First-principles data

Crystal & Symmetry & System & experiment & Theory & Remark & Result \\
\hline
ordered NbS$_{1.5}$Se$_{0.5}$ & P$\bar{6}$m2, No. 187 & neutral Nb vacancy (site 1 of 3), relative to the pure elements, supercell of 36 atoms & - & PET-OMat-S (machine-learned potential) & doubtful: it includes the strain energy of another functional's geometry & E$_{form}$ 4.1 eV \\
SnS2 & I41/amd & As substituting for S, 1 in 16 & undoped SnS2 (berndtite, P-3m1): band gap 2.1 eV & HSE06 & - & computed widest gap in the density of states around E$_{F}$ 0.336 eV; computed E$_{gap}$ (HOMO-LUMO) 0.000 eV; net spin magnetisation per cell 1 Bohr magnetons; largest single-site spin moment (m$_{max}$) 0.292 Bohr magnetons \\
WZrSeTe$_{3}$ & P3m1, No. 156 & - & - & optB88-vdW & - & N(E) within ~0.4 eV of E$_{F}$ 0.434 states/eV per atom \\
wurtzite BP(10$\bar{1}$0) surface & - & 8.3 Å slab & - & LDA & doubtful: it includes the strain energy of another functional's geometry & γ$_{surf}$ 1.7 J m-2 \\
BN & P$\bar{6}$m2, No. 187 & ultrathin sheet, 3 layers thick & - & LDA & - & IP 6.0 eV \\
epsilon-Ti$_{2}$N(001) surface & P4$_{2}$/mnm, No. 136 & 6.1 Å slab & - & RPBE & - & γ$_{surf}$ 2.6 J m-2 \\
Nb$_{3}$V$_{3}$Ga$_{2}$ & R32, No. 155 & - & - & SevenNet-0 (machine-learned potential) & - & heat of formation -0.2 eV atom⁻¹ \\
CoNiSi$_{4}$(100) surface & Pmmn, No. 59 & 5.7 Å slab & - & LDA & doubtful: it includes the strain energy of another functional's geometry & γ$_{surf}$ 1.9 J m-2 \\
Ti & Cmcm, No. 63 & - & Ti (P63/mmc): volume 17.64 Å³/atom (diffraction) & MACE-MPA-0 (machine-learned potential) & - & average volume per atom 17 Å^3/atom \\
ordered K$_{2}$Se$_{2.5}$S$_{0.5}$ & Cm, No. 8 & - & - & PBE+D4 & doubtful: it includes the strain energy of another functional's geometry & enthalpy of mixing ΔH$_{mix}$ from the Cmc21 end members K$_{2}$S$_{3}$ and K$_{2}$Se$_{3}$ 19.21 meV/atom \\
Sc$_{2}$AlN$_{3}$ & Cmc2$_{1}$, No. 36 & - & - & PBE & doubtful: it includes the strain energy of another functional's geometry & heat of formation -1.6 eV atom⁻¹ \\
MgSiO$_{3}$ & C2/m, No. 12 & - & - & MACE-MPA-0 (machine-learned potential) & - & lowest zone-center optical phonon frequency (negative if imaginary) 142.6 cm-1 \\
IrCoGeSi(001) surface & P2$_{1}$, No. 4 & 14.1 Å slab & - & r²SCAN & - & N(E) within ~0.2 eV of E$_{F}$ 0.601 states/eV per atom \\
NiSi$_{2}$ & - & (111) surface slab, ~9 Å thick & - & PBEsol & - & length of lattice vector a 3.812 Å; mean nearest-neighbour distance 2.306 Å; vertical distance between the top and bottom atoms 7.538 Å \\
CaZnF$_{4}$ & Cmmm, No. 65 & - & - & PBEsol & - & length of lattice vector a 6.873 Å; unit-cell parameter b 7.046 Å; c 3.348 Å; mass density 3.717 g/cc; mean nearest-neighbour distance 2.062 Å; smallest interatomic separation 1.980 Å \\
Nb$_{2}$C(10$\bar{1}$0) surface & P$\bar{3}$m1, No. 164 & 16.3 Å slab & - & revPBE & doubtful: it includes the strain energy of another functional's geometry & γ$_{surf}$ 3.0 J m-2 \\
WMoTe4 & C2/m & sheet, 2 layers & - & PBE+D3(BJ) & - & cleavage energy E$_{cl}$ 0.6 J m-2 \\
B1 ZnO & - & - & ZnO (P63mc): formation enthalpy -348.28 kJ/mol (298.15 K) & r²SCAN & doubtful: it includes the strain energy of another functional's geometry & heat of formation -1.5 eV atom⁻¹ \\
LaIr$_{3}$B$_{2}$ & P6/mmm, No. 191 & neutral B vacancy, relative to the pure elements, supercell of 36 atoms & - & r²SCAN & - & E$_{form}$ 0.8 eV \\
Hf$_{2}$N$_{2}$O & C2/m, No. 12 & - & - & PBEsol & - & smallest interatomic separation 2.046 Å \\
Zn$_{3}$CdS$_{3}$Se & Amm2, No. 38 & - & - & RPBE & doubtful: it includes the strain energy of another functional's geometry & enthalpy of mixing ΔH$_{mix}$ from the Amm2 end members Zn$_{4}$S$_{3}$Se and Cd$_{4}$S$_{3}$Se 32.82 meV/atom \\
PdSi(001) surface & P2$_{1}$3, No. 198 & 9.8 Å slab & - & PBE & - & mean nearest-neighbour distance 2.496 Å; film thickness (nucleus to nucleus) 8.086 Å; smallest interatomic separation 2.423 Å \\
hcp Zn(0001) surface & - & 7.4 Å slab & - & PBEsol & - & N(E) within ~0.2 eV of E$_{F}$ 0.205 states/eV per atom \\
CdCl$_{2}$(001) surface & Pnnm, No. 58 & 5.8 Å slab & - & rSCAN & - & IP 7.7 eV \\